Within MACE-MPA-0 (machine-learned potential), Na2O (space group Fm-3m) (+4.5% shear strain between [001] and [110]) is found to have a strain energy of 1.861 meV per atom and a shear stress σ_s of 0.910 GPa.

CsCl-type RuTi was studied in LDA, where its E_f equals -0.78 eV/atom. When RuTi (Pm-3m) is measured, the formation enthalpy is -154 kJ/mol (calorimetry).

LaYSc2O6 (space group R32, no. 155) was studied in PBE, where its effective mass of electrons equals 0.88 m₀.

Within PET-OMAD-S+D3(BJ) (machine-learned potential), ordered WSe1.25Te0.75 (space group Cm, no. 8) (+0.8% biaxial strain in the (100) plane) is found to have a strain energy of 1.745 meV per atom and a mean biaxial stress (tension positive) of 1.707 GPa.

ordered Ga0.5Al0.5P0.5Sb0.5 (space group Pmm2, no. 25) was studied in PET-OMat-S (machine-learned potential), where its bulk modulus B equals 59 GPa.

ordered Sn0.25Si0.75 (space group Pm, no. 6) was studied in GFN1-xTB (tight binding) (remark: without LO-TO splitting), where its ω_max(Γ) equals 502 cm^-1.

Within PBE, Li2PbO3 (space group C2/c) is found to have a mean atomic volume of 11.4 A^3/atom.

B2 RuAl (space group Pm-3m) (-0.75% biaxial strain in the (111) plane) was studied in PBEsol (remark: without LO-TO splitting), where its ω_max(Γ) equals 335 cm^-1.

TiNiAl2 (space group I4/mmm, no. 139) was studied in MEAM (force field) (remark: doubtful: it relaxed to a cell whose proportions differ from the given one's by over 8%), where its mean atomic volume equals 15.0 A^3/atom.

CuPt (space group P4/mmm, no. 123) was studied in PBE, where its E_f equals -0.13 eV/atom.

Pb3HfZr2Se9 (space group P3m1, no. 156) (at 1 GPa) was studied in PBEsol, where its mean atomic volume equals 28.5 A^3/atom.

Within PBE, CrAsO4 (space group I-4) is found to have a minimum optical phonon frequency ω_min at the Γ point (imaginary modes negative) of -459.9 cm^-1.

NbZr3O8 (space group R-3m, no. 166) was studied in LDA (remark: doubtful), where its DOS near E_F (about ±0.4 eV) equals 0.320 states/eV per atom.

C5Si9 (space group R3m, no. 160) was studied in PBEsol, where its DOS near E_F (about ±0.4 eV) equals 0.226 states/eV per atom.

ordered Zr0.5Ti0.5Ge (space group R-3m, no. 166) was studied in LDA, where its DOS near E_F (about ±0.2 eV) equals 0.267 states/eV per atom and its E − E(P-6m2) equals 10.90 meV per atom.

HfZr2Ti2N5 (space group R-3m) (-2.4% biaxial strain in the (0001) plane, other dimensions held) was studied in PBEsol, where its DOS near E_F (about ±0.2 eV) equals 0.355 states/eV per atom, its strain energy equals 26.45 meV per atom and its mean biaxial stress (tension positive) equals -17.07 GPa.

TiSnS4 (space group Imma, no. 74) (+1% uniaxial strain along [010], other dimensions held) was studied in PBE, where its strain energy equals 0.377 meV per atom and its axial stress under uniaxial loading (tensile positive) equals 0.691 GPa.

Li2FeO3 (space group C2/m, no. 12) (-1% biaxial strain in the (001) plane) was studied in vdW-DF, where its magnetic moment equals 0.33 μB/atom.

Within SevenNet-0 (machine-learned potential), IrPtSi2 (space group Pmn2_1, no. 31) (remark: without LO-TO splitting) is found to have an ω_max(Γ) of 332 cm^-1.

AgCuSn (space group I4mm, no. 107) (at 16 GPa) was studied in PBEsol+D3(BJ), where its mean atomic volume equals 14.8 A^3/atom.

Within r2SCAN, ScBN2 (space group Cm, no. 8) is found to have an effective mass of electrons of 1.01 m₀.

Within PBE, Cs2Cd3As2Se (space group P6/mmm, no. 191) (remark: without LO-TO splitting) is found to have an ω_max(Γ) of 277 cm^-1.

B2 AlNi (+4.5% biaxial strain in the (111) plane, other dimensions held) was studied in PBEsol, where its DOS near E_F (about ±0.2 eV) equals 0.448 states/eV per atom, its avg. Fermi velocity v_F equals 6.977 10⁵ m/s, its strain energy equals 56.07 meV per atom and its mean biaxial stress (tension positive) equals 15.47 GPa.

CaBi2SnO6 (space group R-3, no. 148) (+0.75% biaxial strain in the (0001) plane) was studied in SCAN (remark: doubtful), where its hole eff. mass (directional harmonic avg.) equals 3.734 m₀.

Within PBE+U, Li4Ti3Mn5O16 (space group Cm, no. 8) is found to have a mean atomic volume of 10.5 A^3/atom.

Within SevenNet-0 (machine-learned potential), ordered Cd0.5Hg0.5S0.875Se0.125 (space group Pm, no. 6) (-0.5% biaxial strain in the (001) plane) is found to have a strain energy of 0.265 meV per atom and a mean biaxial stress (tension positive) of -0.311 GPa.

Within PET-MAD-S 1.6 (machine-learned potential), CsRbSnFI5 (space group Imm2) is found to have a minimum optical phonon frequency ω_min at the Γ point (imaginary modes negative) of -29.98 cm^-1.

Hf2WTiO8 (space group Pm, no. 6) (-2.4% biaxial strain in the (001) plane) was studied in PBEsol, where its a-axis length equals 4.656 Å, its lattice constant b equals 2.998 Å, its lattice constant c equals 9.806 Å, its volumetric mass density equals 8.695 g cm⁻³, its average nearest-neighbor distance equals 1.984 Å and its minimum distance from W to its nearest neighbors equals 1.908 Å.

Within PBEsol, Al4Sb3N (space group P-43m, no. 215) is found to have a DOS near E_F (about ±0.2 eV) of 0.382 states/eV per atom.

Pt2Mo-type VNi2 (-1% biaxial strain in the (100) plane) was studied in MEAM (force field) (remark: doubtful: it relaxed to a cell whose proportions differ from the given one's by over 8%), where its strain energy equals 3.072 meV per atom and its mean biaxial stress (tension positive) equals -4.069 GPa.

Within RPBE, RuCoNi2Si8 (space group Cmmm, no. 65) (+2.25% biaxial strain in the (001) plane) is found to have a DOS near E_F (about ±0.4 eV) of 0.280 states/eV per atom.

Within Stillinger-Weber (force field), ordered Cd0.5Zn0.5Se0.5Te0.5 (space group P3m1, no. 156) is found to have a mean atomic volume of 28.1 A^3/atom.